Computed values

| Compound | Symmetry | Case | Method | Remark | Result | experiment |
|---|---|---|---|---|---|---|
| Ag2AuCu2 | Cm | - | EAM (force field) | doubtful: it relaxed to a cell whose proportions differ from the given one's by over 8% | G_VRH 33.64 GPa; Hill Young's modulus EH 93.09 GPa; highest zone-center phonon frequency of the computed cell 182.2 cm⁻¹; mixing enthalpy with respect to C2/m Au3Cu2 and C2/m Ag3Cu2 3.856 meV/atom; νH 0.384; vL (polycrystal) 3.883 km/s | - |
| β-rubidium silanide | - | - | DFT (LDA) | - | ΔHf -0.23 eV atom⁻¹ | - |
| rutile vanadium dioxide | P42/mnm | pressure: 4.5 GPa | TASK | - | net magnetic moment μ 0.33 μB per atom | - |
| W2CGe | R3m | - | SevenNet-0 (machine-learned potential) | - | ΔHf -0.04 eV atom⁻¹ | - |
| CsSiH2 | C2 | - | optB88-vdW | doubtful | mh* (harmonic average over directions) 5.733 mₑ | - |
| Ta2CuAgAl2 | C2/m | - | EAM (force field) | doubtful: it relaxed to a cell whose proportions differ from the given one's by over 8% | mean atomic volume 16.4 A^3/atom | - |
| Ti3MoRu2 | Cmmm | - | DFT-PBEsol | - | mean atomic volume 14.5 A^3/atom | - |
| CdHg2Zn3Te6 | P3m1 | - | DFT-HSE06 | - | calculated lowest direct bandgap 0.817 eV | - |
| MnBi2 | Pnnm | on the lattice of MnSb2 | DFT-PBEsol | - | calculated VBM–CBM gap 0.00 eV | - |
| Mo2P3 | P-6m2 | +2.25% biaxial strain in the (0001) plane | WC | - | N(E) within ~0.2 eV of EF 0.206 states/eV per atom | - |
| Mg3Pt2PdGa3 | P-62m | - | r2SCAN+SOC | - | ΔHf -0.67 eV atom⁻¹ | - |
| C (carbon) | R-3m | [1-100], [0001] shear strain component = +2.4% | GFN1-xTB (tight binding) | doubtful: the k-mesh, or the interpolation on it, may be too coarse; without LO-TO splitting | top zone-centre optical mode 1516 cm⁻¹ | unstrained C (diamond, Fd-3m): highest zone-centre phonon 1332 cm⁻¹ (single crystal, T2g, Raman) |
| SnBi4S7 | P-3m1 | - | DFT-HSE06 | - | calculated lowest direct bandgap 1.140 eV | - |
| ordered Cd0.8Hg0.2O | I4/m | - | DFT-r2SCAN | - | calculated VBM–CBM gap 0.00 eV | - |
| Ti2HgCl4 | C2/m | pressure: 1 GPa | r2SCAN+D3(BJ) | - | longest Ti bond length in the first coordination shell 2.764 Å; volume change -5.085 % | - |
| Nb2MoPt | Fm-3m | - | DFT-PBEsol | - | bulk modulus K 238 GPa | - |
| hcp zinc | - | relaxed from Cmcm | optB88-vdW | - | ρλ perpendicular to the c-axis 9.933 10⁻¹⁶ Ω m²; c-axis resistivity–mean free path product 7.849 10⁻¹⁶ Ω m² | - |
| BaSrZnGe | R3m | - | DFT-PBEsol | - | ΔHf -0.41 eV atom⁻¹ | - |
| CaAl2Te4 | P4/nbm | +0.5% biaxial strain parallel to (001) | DFT-r2SCAN | - | unit cell dimension a 8.201 Å; unit cell dimension c 6.720 Å; crystallographic density Dx 4.442 g/cm^3; avg. NN distance rNN 2.744 Å; minimum first-shell coordination distance d_min of Al 2.621 Å; longest Al bond length in the first coordination shell 2.650 Å | - |
| ordered Zr0.75Ti0.25O2 | P-43m | - | r2SCAN+D3(BJ)-ATM | - | mean atomic volume 10.8 A^3/atom | - |
| Ta2NbWO6 | R3 | - | TM | - | calculated VBM–CBM gap 0.00 eV | - |
| YSc2GaO | P4/mmm | - | DFT-PBEsol | - | ΔHf -1.56 eV atom⁻¹ | - |
| Ag2BiGaO4 | P-3m1 | - | DFT-r2SCAN | - | conduction-band effective mass 0.39 mₑ | - |
| BeHgGeTe4 | I-4 | - | DFT-r2SCAN | - | calculated lowest direct bandgap 0.722 eV | - |
| ordered Cd0.5Zn0.5Au | P4/mmm | - | DFT-PBEsol | - | mean atomic volume 16.9 A^3/atom | - |
| HgO | R3m | - | MACE-MPA-0 (machine-learned potential) | doubtful: it relaxed to a cell whose proportions differ from the given one's by over 8% | mean atomic volume 18.7 A^3/atom | HgO (Imm2): volume 16.13 Å³/atom (diffraction) |
| Mg2SnSiAs4 | I-4 | - | CAM-B3LYP | - | calculated VBM–CBM gap 4.26 eV | - |
| MgAgCuIn | F-43m | - | SCAN | - | N(E) within ~0.2 eV of EF 0.193 states/eV per atom; average vF 14.29 10⁵ m/s | - |
| Al2SiGeP2 | Cm | - | DFT-r2SCAN | - | mean atomic volume 21.0 A^3/atom | - |
| Cu2TeS | Cmc21 | on the lattice of Ag2TeS | PET-OMAD-S (machine-learned potential) | doubtful: a control may not isolate what it is meant to, or may not be quite as described; without LO-TO splitting | top zone-centre optical mode 290 cm⁻¹ | - |
| Na2PbCdCl6 | R3 | +1.5% uniaxial strain along [1-100] | G0W0+BSE | - | lowest direct exciton binding energy 0.787 eV; optical gap (lowest bright exciton) 5.350 eV; n(589 nm) with excitonic effects 1.908 | - |
| TiCrRu6 | P4/mmm | - | PET-OMat-S (machine-learned potential) | - | G_VRH 110.3 GPa; Hill Young's modulus EH 286.7 GPa; stiffness matrix element C11 400.1 GPa; stiffness matrix element C12 116.3 GPa; stiffness matrix element C13 196.7 GPa; stiffness matrix element C33 331.7 GPa | - |